At the HISS level, a neutral Br vacancy (next to 3 V) in a sheet of V2CdBr6 (27-atom cell) (remark: not the ground state) shows an ionization energy of 5.02 eV. At the r2SCAN+D3(BJ)-ATM level, a neutral As vacancy (V_As) in AuSiAs (P1) (36-site supercell, all Δμ = 0 relative to the elemental phases) shows a formation energy of 2.91 eV. According to HSE06, YMn₃Ga₄O₁₂ (Im-3) (remark: not the ground state) has a mean atomic volume of 9.9 Å³ per atom. At the r2SCAN level, MnCrAlO₄ spinel (Imma) shows a largest local spin magnetic moment μ_spin of 4.148 Bohr magnetons. At the r2SCAN level, the (100) surface of ZrMo4 (I4/m) (14.3 Å film) shows a workfunction of 4.27 eV. According to r2SCAN, Be on the Cu site (Be_Cu) in alpha-CuInSe₂ (Be doping level: 25%) has a theoretical HOMO-LUMO energy gap ΔEHL of 0.000 eV. At the SCAN level, I on the Te site (I_Te) (next to 3 Mo) in TiMoSe₂Te₂ (P3m1) (I doping level: 12.5%) shows a D(E) averaged from about 0.4 eV below to about 0.4 eV above EF of 0.499 states/eV per atom. According to vdW-DF2, NiTa₂O₆ (P4₂/mnm) has a largest local spin magnetic moment μ_spin of 1.581 Bohr magnetons. As measured, it has an ordered moment of 1.93 μB (tri-rutile, for Ni, 2 K, neutron powder diffraction). According to r2SCAN+SOC, Ti3AgS6 (P-31c) has a D(E) averaged from about 0.4 eV below to about 0.4 eV above EF of 0.460 states/eV per atom. According to TASK, a neutral Cl vacancy in Sb3O4Cl (P2/c) (32-atom cell) (remark: doubtful: the result may have an error that comes from the set-up or the analysis) has a largest local spin magnetic moment μ_spin of 0.143 Bohr magnetons. At the r2SCAN level, TaNb₂(001) surface (I4/mmm) (film 9.8 angstroms in thickness) shows a workfunction of 3.60 eV. According to r2SCAN-L, a neutral Sn vacancy in Sc10Sn3Sb3 (P-62m) (32-atom cell, from the pure elements) (remark: doubtful: it includes the strain energy of another functional's geometry) has a formation energy of 3.36 eV. According to PBEsol, the (100) surface of ScAlGe (P4/nmm) (15.4 Å film) has a D(E) averaged from about 0.2 eV below to about 0.2 eV above EF of 0.586 states/eV per atom. According to r2SCAN+D3(BJ), an ultrathin sheet of VSe₂ (R3m) (2-layer) has a net magnetic moment μ of 0.33 μ_B/atom. At the PET-MAD-S 1.6 (machine-learned potential) level, a neutral C interstitial in TaTi3C4 (Pm-3m) (32-atom cell, from the pure elements) shows a formation energy of 3.38 eV. According to MS0, the (110) surface of HfFeIrGa (F-43m) (4.3 Å film) has a D(E) averaged from about 0.2 eV below to about 0.2 eV above EF of 0.665 states/eV per atom, a DOS spin polarization near EF of -36.32 % and a largest local spin magnetic moment μ_spin of 2.328 Bohr magnetons. At the r2SCAN level, ScHfTaO₆ (P4₂nm) shows a directionally averaged hole effective mass (harmonic mean) of 2.076 m₀. According to HSE06, a neutral Se vacancy (V_Se) (next to 1 Cd, 1 Mg and 2 Zn) in MgCd₂ZnSe₄ (Pm) (32-atom host supercell) has a theoretical largest energy gap near the Fermi level of 1.874 eV and a theoretical HOMO-LUMO energy gap ΔEHL of 1.874 eV. At the sX-LDA level, V₂O₅ (P2₁/c) shows a theoretical minimum direct energy gap of 3.528 eV. Experimentally, V2O5 (Pmmn) has a smallest direct gap of 2.3 eV (powder, diffuse reflectance). According to r2SCAN, a neutral Ge interstitial in MgAl2GeN4 (Pm) (32-atom cell) has a maximum host-atom displacement of 1.232 Å. At the BLYP level, a neutral Mn-on-Cu antisite in BaCuMnSe3 (Cmcm) (36-atom cell) shows a D(E) averaged from about 0.4 eV below to about 0.4 eV above EF of 0.366 states/eV per atom, a DOS spin polarization near EF of 88.36 %, a net spin magnetisation per cell of 30 Bohr magnetons and a largest local spin magnetic moment μ_spin of 3.924 Bohr magnetons. At the r2SCAN level, SrZrSe₃(010) surface (Pnma) (film 3.9 angstroms in thickness) shows a CBM depth below vacuum of 4.45 eV. According to optB88-vdW, the (100) surface of ZrPd2Al5 (I4/mmm) (8.2 Å film) (remark: doubtful: it includes the strain energy of another functional's geometry) has a surface energy γ of 1.70 J/m^2. At the r2SCAN level, Y₅AuSe₄ (I4/m) shows a heat of formation of -1.85 eV/atom. At the PBEsol level, ScAg₂InO₄(10-10) surface (P-3m1) (film 14.0 angstroms in thickness) shows a CBM depth below vacuum of 4.75 eV. According to r2SCAN, HfTiNi₂(11-20) surface (R-3m) (film 4.1 angstroms in thickness) has a theoretical electronic band gap of 0.00 eV. At the SevenNet-l3i5+D3(BJ) (machine-learned potential) level, neutral interstitial S (Sᵢ) in BaZnOS (Pca2₁) (32-site supercell, all Δμ = 0 relative to the elemental phases) shows a formation energy of 0.66 eV. According to PBEsol, NbW₄Mo(100) surface (C2/m) (film 11.7 angstroms in thickness) has a workfunction of 4.34 eV. According to vdW-DF3-opt1, AuCuSi (F-43m) has a min. optical phonon freq. at Γ (imag. as negative) of 127.4 cm-1. According to r2SCAN, neutral antisite Cu on the Zr sublattice (Cu_Zr) in CaZrCu₂ (P4/mmm) (32-atom host supercell) has an avg. 1NN radial relaxation around the defect (+ outward, − inward) of -0.090 Å and a maximum host-atom displacement of 0.120 Å. According to HSE06, Zr₂Pd₂AlSb(110) surface (I-42d) (film 4.4 angstroms in thickness) (remark: doubtful: it includes the strain energy of another functional's geometry) has a surface energy γ of 1.72 J/m^2. At the r2SCAN+D3(BJ) level, Ba₂CaUO₆(010) surface (P2₁/c) (film 9.1 angstroms in thickness) shows an ionization energy of 4.90 eV.